Calculated properties

Calculations on Cs$_2$SrZn$_2$S$_4$ (C2/m, #12) with PBEsol yield a calculated band gap of 2.33 eV.
With GW (G₀W₀@r²SCAN), we obtain for Al$_3$NAs$_2$ (I-4m2, #119) a calculated band gap of 1.17 eV.
With AM05, we obtain for HgIn2Se4 (P-42m) a calculated band gap of 0.67 eV. Experiment gives HgIn2Se4 (I-4) a band gap of 1.45 eV.
With WC, we obtain for Ru$_5$PdSi$_4$ (P4/mmm, #123) a calculated band gap of 0.00 eV.
Calculations on wolframite-type scandium tantalate (-3% uniaxial strain along [010], other dimensions held) with LDA yield a calculated band gap of 4.11 eV.
Calculations on Ga6Se5S (P3m1) (at 1.5 GPa) with GW (G₀W₀@HSE06) yield a calculated band gap of 2.11 eV.
With PBEsol, we obtain for GaNbO4 (I-4) a calculated band gap of 5.12 eV.
With EV93, we obtain for Rb2PdH2 (I4/mmm) a calculated band gap of 1.39 eV.
With HSE06, we obtain for Ca$_2$CuO$_2$Cl (R-3m, #166) a calculated band gap of 4.33 eV.
With PBEsol, we obtain for LaCoH$_6$ (R-3m, #166) (-0.5% biaxial strain in the (0001) plane) a calculated band gap of 1.54 eV.
Calculations on Al$_6$As$_5$Sb (C222, #21) (at 3 GPa) with LDA yield a calculated band gap of 1.07 eV.
Calculations on SrCaW$_2$O$_8$ (I-4, #82) with HSE06 yield a calculated band gap of 5.86 eV.
With HSE06, we obtain for hexagonal InFeO$_3$ (P6$_3$/mmc, #194) (at 3 GPa) (remark: not the ground state) a calculated band gap of 1.96 eV.
With HSE06, we obtain for RbLiZnS$_2$ (C2/c, #15) (+4.5% biaxial strain in the (100) plane) a calculated band gap of 3.50 eV.
With r²SCAN0, we obtain for Cs$_4$GaI$_5$ (I4, #79) a calculated band gap of 4.88 eV.
With HSE06, we obtain for HfZn$_2$Sb (I-4m2, #119) a calculated band gap of 0.00 eV.
With GW (G₀W₀@PBEsol), we obtain for LiSc$_2$TaO$_6$ (R3, #146) a calculated band gap of 6.36 eV.
With DSH, we obtain for SrSi$_4$O$_9$ (C2, #5) a calculated band gap of 8.74 eV.
Calculations on InTeS (Cmcm, #63) (at 4.5 GPa) with PBEsol+D3(BJ) yield a calculated band gap of 0.00 eV.
With HSE06, we obtain for RuPdP (P4/nmm, #129) a calculated band gap of 0.00 eV.
Calculations on SrP2O6 (P-31m) with LDA yield a calculated band gap of 5.51 eV. In experiments on SrP2O6 (amorphous), the optical gap is 6.8 eV (metaphosphate glass, thin sample, edge at 180 nm, VUV transmission edge).
With PBEsol, we obtain for SrYNO (P4/mmm, #123) a calculated band gap of 0.47 eV.
Calculations on CsScSe$_2$ (R-3m, #166) (on the lattice of CsScS2) with GW (G₀W₀@r²SCAN) yield a calculated band gap of 2.41 eV.
Calculations on ScRhPdCd (F-43m, #216) with HISS yield a calculated band gap of 0.00 eV.
With PBEsol, we obtain for CoRh$_7$ (Fm-3m, #225) (remark: not the ground state) a calculated band gap of 0.00 eV.
Calculations on Ca$_4$P$_2$ClBr (P2/m, #10) (on the lattice of Sr4P2ClBr) with DSH yield a calculated band gap of 3.06 eV.
With M06-SX, we obtain for In3AlSb4 (Pmm2) a calculated band gap of 0.81 eV.
Calculations on Ba$_3$GeO$_5$ (P-43m, #215) with PBEsol yield a calculated band gap of 2.39 eV.
Calculations on ScAlN2 (P4/mmm) with PBEsol yield a calculated band gap of 0.60 eV.
With r²SCAN, we obtain for Rb4GaBr5 (I4) (on the lattice of K4GaBr5) a calculated band gap of 3.75 eV.
Calculations on HfNbGe2 (Imm2) (on the lattice of HfMoGe2) with HSE03 yield a calculated band gap of 0.00 eV.
Calculations on TaAl3 (P4/mmm) with OFR2 yield a calculated band gap of 0.00 eV. In the lab, TaAl3 (I4/mmm) shows a band gap of 0 eV (metallic, no gap).